DFT results

| formula | space group | system | method | remark | result | experimental value |
|---|---|---|---|---|---|---|
| intermetallic LaScAl2 | Fm-3m, No. 225 | lattice fixed to that of LaScZn2 | r2SCAN | - | density of electronic states g(E) within roughly 0.2 eV on either side of the Fermi level 0.374 states/eV per atom; average vF 4.808 10⁵ m/s; unscreened plasma energy averaged over polarisation directions 3.591 eV; orientationally averaged ρλ figure of merit 23.04 10⁻¹⁶ Ω m² | - |
| intermetallic TaCu5Al4 | P4/mmm, No. 123 | lattice fixed to that of TaRu5Al4 | AM05 | - | density of electronic states g(E) within roughly 0.2 eV on either side of the Fermi level 0.272 states/eV per atom | - |
| SrLaNi2Sb2 (strontium lanthanum nickel antimonide) | P-3m1, No. 164 | - | PBEsol | - | density of electronic states g(E) within roughly 0.2 eV on either side of the Fermi level 0.688 states/eV per atom; modulus of rigidity (Hill average) 28.73 GPa; polycrystalline Young's modulus (Hill) 76.25 GPa; elastic stiffness c11 128.0 GPa; elastic stiffness c12 86.23 GPa; elastic stiffness c13 44.32 GPa | - |
| Y3RuAl3Sn2 | P-62m | on the lattice of Sc3RuAl3Sn2 | r2SCAN+rVV10 | - | density of electronic states g(E) within roughly 0.2 eV on either side of the Fermi level 0.335 states/eV per atom | - |
| intermetallic ZrNi2Cu3 | P6/mmm, No. 191 | lattice fixed to that of ZrNi2Zn3 | LDA | - | density of electronic states g(E) within roughly 0.2 eV on either side of the Fermi level 0.605 states/eV per atom; largest on-site spin moment 0.000 μ_B | - |
| Mg3CuS3Se | Cm, No. 8 | lattice fixed to that of Mg3CdS3Se | r2SCAN+SOC | - | density of electronic states g(E) within roughly 0.2 eV on either side of the Fermi level 0.612 states/eV per atom | - |
| NiCo2SiGe | P-6m2 | at 3 GPa | HSE06 | - | density of electronic states g(E) within roughly 0.2 eV on either side of the Fermi level 0.399 states/eV per atom | - |
| Ti2SnN | R3m | - | r2SCAN | - | density of electronic states g(E) within roughly 0.2 eV on either side of the Fermi level 0.574 states/eV per atom; average vF 3.850 10⁵ m/s; unscreened plasma energy averaged over polarisation directions 4.529 eV; ωp (basal plane) 5.207 eV; free-carrier plasma energy in the c direction 2.705 eV; orientationally averaged ρλ figure of merit 12.33 10⁻¹⁶ Ω m² | - |
| intermetallic SrMgPd2Ga | I-4m2, No. 119 | - | r2SCAN | - | density of electronic states g(E) within roughly 0.2 eV on either side of the Fermi level 0.441 states/eV per atom; unscreened plasma energy averaged over polarisation directions 5.282 eV; ωp (basal plane) 5.626 eV; free-carrier plasma energy in the c direction 4.516 eV; orientationally averaged ρλ figure of merit 13.60 10⁻¹⁶ Ω m²; in-plane ρ0 × λ (⊥ c) 11.98 10⁻¹⁶ Ω m² | - |
| MoPt3 | Pmmn | - | OFR2 | - | density of electronic states g(E) within roughly 0.2 eV on either side of the Fermi level 0.694 states/eV per atom | - |
| intermetallic La2NiGa | R3m, No. 160 | - | LDA | - | density of electronic states g(E) within roughly 0.2 eV on either side of the Fermi level 0.958 states/eV per atom; average vF 2.763 10⁵ m/s | - |
| V6PtAl | Pm-3 | - | optPBE-vdW | - | density of electronic states g(E) within roughly 0.2 eV on either side of the Fermi level 1.444 states/eV per atom | - |
| intermetallic YIr | P63/mmc, No. 194 | lattice fixed to that of LaIr | LDA+U+SOC | doubtful | density of electronic states g(E) within roughly 0.2 eV on either side of the Fermi level 0.859 states/eV per atom | - |
| intermetallic NiCuZnAl | P4mm, No. 99 | - | LDA | - | density of electronic states g(E) within roughly 0.2 eV on either side of the Fermi level 0.336 states/eV per atom; average vF 8.173 10⁵ m/s | - |
| intermetallic SrPtGa2 | R-3m, No. 166 | - | r2SCAN+SOC | - | density of electronic states g(E) within roughly 0.2 eV on either side of the Fermi level 0.733 states/eV per atom; average vF 4.285 10⁵ m/s | - |
| HfZrS3Te | P3m1, No. 156 | under biaxial strain of +0.75% in the (0001) plane | HSE06+D3(BJ) | - | density of electronic states g(E) within roughly 0.2 eV on either side of the Fermi level 0.137 states/eV per atom; strain energy Es 1.280 meV atom⁻¹; mean in-plane stress σ∥ (positive = tensile) 1.137 GPa | - |
| In4AlAs3Sb2 | R3m, No. 160 | under biaxial strain of +1.5% in the (0001) plane | PBEsol | - | density of electronic states g(E) within roughly 0.2 eV on either side of the Fermi level 0.044 states/eV per atom; strain energy Es 4.177 meV atom⁻¹; mean in-plane stress σ∥ (positive = tensile) 1.474 GPa | - |
| intermetallic Ag3CuAl2 | P3m1, No. 156 | - | PBEsol | - | density of electronic states g(E) within roughly 0.2 eV on either side of the Fermi level 0.274 states/eV per atom; unscreened plasma energy averaged over polarisation directions 6.579 eV; ωp (basal plane) 6.300 eV; free-carrier plasma energy in the c direction 7.104 eV; orientationally averaged ρλ figure of merit 12.03 10⁻¹⁶ Ω m²; in-plane ρ0 × λ (⊥ c) 12.51 10⁻¹⁶ Ω m² | - |
| intermetallic PtRh2Al4 | Cmmm, No. 65 | - | rev-vdW-DF2 | - | density of electronic states g(E) within roughly 0.2 eV on either side of the Fermi level 0.337 states/eV per atom | - |
| intermetallic SrMgMnPt2 | I-4m2, No. 119 | - | r2SCAN | not the ground state | density of electronic states g(E) within roughly 0.2 eV on either side of the Fermi level 0.354 states/eV per atom; spin polarisation of the electronic states near the Fermi level -22.09 %; largest on-site spin moment 4.223 μ_B | - |
| intermetallic BaCaGa | I4mm, No. 107 | - | LDA | - | density of electronic states g(E) within roughly 0.2 eV on either side of the Fermi level 0.764 states/eV per atom; average vF 3.982 10⁵ m/s | - |
| Zr4SiSn | I422, No. 97 | - | mBEEF | - | density of electronic states g(E) within roughly 0.2 eV on either side of the Fermi level 0.462 states/eV per atom | - |
| intermetallic AgIn | P4/nmm, No. 129 | - | LAK | - | density of electronic states g(E) within roughly 0.2 eV on either side of the Fermi level 0.383 states/eV per atom | - |
| CaCuGa2Si | Imm2 | - | AM05 | - | density of electronic states g(E) within roughly 0.2 eV on either side of the Fermi level 0.199 states/eV per atom | - |
| InGa3Sb3As | Cm, No. 8 | - | TASK | - | density of electronic states g(E) within roughly 0.2 eV on either side of the Fermi level 0.007 states/eV per atom | - |
| SrHgIn2Ge | I4mm | -0.8% biaxial strain in the (110) plane | mBEEF | doubtful | density of electronic states g(E) within roughly 0.2 eV on either side of the Fermi level 0.299 states/eV per atom | - |
| AuCd-type MoPt | - | under +1.2% shear between [010] and [001] | HISS | - | density of electronic states g(E) within roughly 0.2 eV on either side of the Fermi level 0.331 states/eV per atom; average vF 6.876 10⁵ m/s; strain energy Es 1.011 meV atom⁻¹; τ_shear 1.827 GPa | - |
| Ta5W | P-3m1 | - | MS-PBEl | - | density of electronic states g(E) within roughly 0.2 eV on either side of the Fermi level 1.108 states/eV per atom | - |
| Sc2ZrO | P63/mmc | - | LDA | - | density of electronic states g(E) within roughly 0.2 eV on either side of the Fermi level 0.771 states/eV per atom | - |
| intermetallic MgTi2Cu3 | P4/mmm, No. 123 | - | r2SCAN | - | density of electronic states g(E) within roughly 0.2 eV on either side of the Fermi level 0.589 states/eV per atom; spin polarisation of the electronic states near the Fermi level 1.26 %; largest on-site spin moment 0.630 μ_B | - |
| intermetallic PtNi | R-3m, No. 166 | under biaxial strain of +0.5% in the (11-20) plane | LDA | - | density of electronic states g(E) within roughly 0.2 eV on either side of the Fermi level 1.659 states/eV per atom; average vF 3.099 10⁵ m/s; spin polarisation of the electronic states near the Fermi level -60.81 %; largest on-site spin moment 0.741 μ_B; strain energy Es 0.912 meV atom⁻¹; mean in-plane stress σ∥ (positive = tensile) 2.222 GPa | unstrained Ni0.5Pt0.5 (alloy, Fm-3m): ordered moment 0.28 μB (for Ni, magnetic diffuse neutron scattering) |
| WNbS2Se2 | P-6m2, No. 187 | - | r2SCAN+D3(BJ) | - | density of electronic states g(E) within roughly 0.2 eV on either side of the Fermi level 0.436 states/eV per atom | - |